We ran r²SCAN+rVV10 on rhombohedral copper indium manganese selenide CuIn₄MnSe₈ (R3m, rhombohedral) and found that its net magnetic moment μ is 0.3 Bohr magnetons per atom. When orthorhombic magnesium cadmium selenide MgCdSe₂ (Amm2, orthorhombic) is calculated with WC, the direction-averaged hole mass mh (harmonic mean) is 0.625 m_0. We ran PBEsol on rhombohedral Ru-Rh-Al compound Ru₂RhAl₄ (R3̄m, rhombohedral) and found that its volume per atom is 15 Å³/atom. We ran revTPSS on tetragonal Ti-Cr-Ag compound Ti₂CrAg (P4/mmm, tetragonal) and found that its density of states N(E) averaged over approximately EF ± 0.2 eV is 0.909 states/eV per atom and its Fermi velocity averaged over the Fermi surface is 3.023 10⁵ m/s. When tetragonal Hf-Mo-Ga compound Hf₄MoGa (P4/mcc, tetragonal) is calculated with PBEsol, the lowest q = 0 optical phonon frequency ν_opt (minus sign if imaginary) is 36.29 cm⁻¹. We ran HSE06+D3 on tetragonal VAsO₅ (P4/nmm, tetragonal) and found that its volume per atom is 13 Å³/atom. When VAsO5 (P21/c) is measured, the volume is 11.92 Å³/atom (298 K, diffraction). We ran PBEsol on tetragonal magnesium lanthanum iridium germanide MgLaIrGe₂ (I4̄m2, tetragonal) (+3.6% [001] uniaxial strain, lateral dimensions fixed) and found that its density of states N(E) averaged over approximately EF ± 0.2 eV is 0.486 states/eV per atom, its energy relative to the unstrained structure is 13.19 meV per atom and its uniaxial stress (tension positive) is 6.035 GPa. We ran r²SCAN+D3(BJ) on CSe2 (Pnma) and found that its volume per atom is 29 Å³/atom. When CdIn2Se4 (P-42m) is calculated with PBEsol, the bulk modulus B is 33 GPa. We ran TASK on monoclinic Cu₂AlBS₄ (C2, monoclinic) and found that its strong-absorption edge at α = 10 × 10⁴ cm⁻¹ is 3.638 eV, its reflectivity R(λ = 589 nm) is 19.45 %, its index of refraction at 589 nm is 2.578, its extinction coefficient at 589 nm is 0.000, its index of refraction at 193 nm is 2.293 and its extinction coefficient at 193 nm is 0.972. We ran OFR2 on tetragonal strontium silver silicide Sr₂Ag₄Si₃ (I4̄m2, tetragonal) (remark: doubtful) and found that its density of states N(E) averaged over approximately EF ± 0.2 eV is 0.306 states/eV per atom. We ran HSE03 on monoclinic GaAlBP₃ (Cm, monoclinic) and found that its effective mass of electrons is 0.34 m_0. We ran HSE06 on hexagonal strontium manganese nitride Sr₃MnN₃ (P6₃/m, hexagonal) (under biaxial strain of +1% in the (0001) plane, other dimensions fixed) and found that its maximum atom-resolved spin moment is 1.846 Bohr magnetons. We ran rVV10 on monoclinic C₂₀H₂₈Cl₂O₄ (P2₁/c, monoclinic) (remark: without LO-TO splitting) and found that its highest-frequency Γ mode without LO–TO splitting is 3134 cm⁻¹. We ran BEEF-vdW on trigonal W-Mo-Ni compound WMo₄Ni (P3m1, trigonal) and found that its density of states N(E) averaged over approximately EF ± 0.2 eV is 1.022 states/eV per atom. We ran PBEsol on rhombohedral La-Sn compound La₄Sn₃ (R3̄, rhombohedral) (at the lattice parameters of La₄Zn₃) and found that its elastic constant C33 is 146.5 GPa, its elastic constant C44 is 23.84 GPa, its Poisson's ratio (Voigt–Reuss–Hill average) is 0.350, its vL (polycrystal) is 4.000 km/s, its shear sound speed (polycrystalline) is 1.923 km/s and its θD^el is 217.6 K.